Simulation summary

r2SCAN run on AlCu4Y (Cmmm) finished: colour CIELAB (L*) = 83, colour CIELAB (a*) = 2, colour CIELAB (b*) = 22, colour CIELAB (C*) = 22
r2SCAN run on Y3CSe2 (Immm) finished: formation energy = -1.60 eV per atom
r2SCAN run on Heusler GaNbRu2 (Fm-3m) finished: permittivity at 633 nm (ε1) = 31, permittivity at 633 nm (ε2) = 22
r²SCAN+U run on CaMn(BO3)2 (R-3) finished: volume = 10.1 Å³ per atom
HSE06 run on Au3Ce3Sb4 (I-43d) finished: calculated least direct gap = 1.01 eV; vs experimental value: band gap 0.07 eV (polycrystal, optical reflectivity)
r2SCAN run on Sc3Ru2Ir (P-3m1) finished: mean Bader charge (Sc) = 1.53 e, mean Bader charge (Ru) = -1.35 e, mean Bader charge (Ir) = -1.90 e
r²SCAN shifted to the HSE06 gap run on SnCa3H2 (Cmcm) finished: calculated onset above band gap = 0.67 eV, onset of direct absorption at 10 per μm = 1.57 eV, direct absorption at 589 nm = 67 per μm, efficiency of an ideal solar cell 0.5 μm thick by direct absorption = 10.2 %
r2SCAN run on ZnAlBS4 (I-4) finished: volume = 18.7 Å³ per atom
r2SCAN run on Pd4Ti2ZrAs4 (Pm) finished: states at the Fermi level per eV per atom of its element (Zr 4d) = 0.17, states at the Fermi level per eV per atom of its element (Ti 3d) = 0.43, states at the Fermi level per eV per atom of its element (Pd 4d) = 0.077, states at the Fermi level per eV per atom of its element (As 4s) = 0.004, states at the Fermi level per eV per atom of its element (As 4p) = 0.075
r2SCAN run on Au2Cu5Pd4 (C2/m) finished: mean interband ε2 from 800 to 2500 nm = 29
r²SCAN+rVV10 run on MgSr2Se3 (Pnma) finished: hole mass (along c) = 0.50 m_e, hole mass (along a) = 1.3 m_e, hole mass (along b) = 2.3 m_e
r²SCAN+U run on VPuSr2O6 (P21/c) finished: magnetisation = 0.43 T
r²SCAN+rVV10 run on Na3DyCl6 (P21/c) finished: formation energy = -2.37 eV per atom
r²SCAN+rVV10 run on C17H16Cl2N2 (P-1) finished: electrons per atom (filled shells, Cl 3p) = 5.1, band centre from the valence band top (filled shells, Cl 3p) = -3.14 eV
HSE06 run on PtHgCuO4 (Imma) finished: calculated least direct gap = 2.07 eV, calculated band gap with spin-orbit coupling = 1.87 eV
r²SCAN+rVV10 run on TlAuCl4 (thallium tetrachloroaurate) (C2/c) finished: distance to the next valence band = 0.00 eV
r2SCAN run on Al3PtMg (Pnma) finished: nearest neighbours (Pt–Al) = 2.48 Å, nearest neighbours (Mg–Pt) = 2.80 Å
r2SCAN run on In7Ir2Y (I4/mmm) finished: absorption of a small sphere in water (400 to 700 nm) = 18 μm²/μm³, absorption of a small sphere in water (700 to 1350 nm) = 6.6 μm²/μm³
r2SCAN run on K2Na2P4O12·2H2O (P-1) finished: elastic constant (C11) = 44.7 GPa, elastic constant (C12) = 14.2 GPa, elastic constant (C13) = 21.2 GPa, elastic constant (C22) = 44.0 GPa, elastic constant (C23) = 22.2 GPa, elastic constant (C33) = 48.8 GPa
r2SCAN run on Ni4TiP2 (P42/mnm) finished: log moment slope with log volume = 7.19, hydrostatic bulk modulus = 207 GPa
r2SCAN run on Rh4LaB4 (P42/n) finished: electrons per atom (filled shells, B 2p) = 2.4, band centre from the Fermi level (filled shells, B 2p) = -4.52 eV
r2SCAN run on SnAgLu (P63mc) finished: mean Bader charge (Lu) = 1.61 e, mean Bader charge (Ag) = -0.82 e, mean Bader charge (Sn) = -0.79 e
r²SCAN+U shifted to the HSE06 gap run on Sr2MnPdO6 (R-3) finished: calculated onset above band gap = 0.16 eV, onset of direct absorption at 10 per μm = 1.12 eV, direct absorption at 589 nm = 50 per μm, efficiency of an ideal solar cell 0.5 μm thick by direct absorption = 25.7 %
r2SCAN run on GaCu2TeS2 (Cc) finished: plasma frequency = 2.66 eV, rms Fermi velocity = 3.37 ×10⁵ m/s, resistivity times mean free path = 25.4 ×10⁻¹⁶ Ω m², lowest plasma frequency = 2.42 eV, highest plasma frequency = 2.97 eV, resistivity times mean free path along best axis = 20.0 ×10⁻¹⁶ Ω m²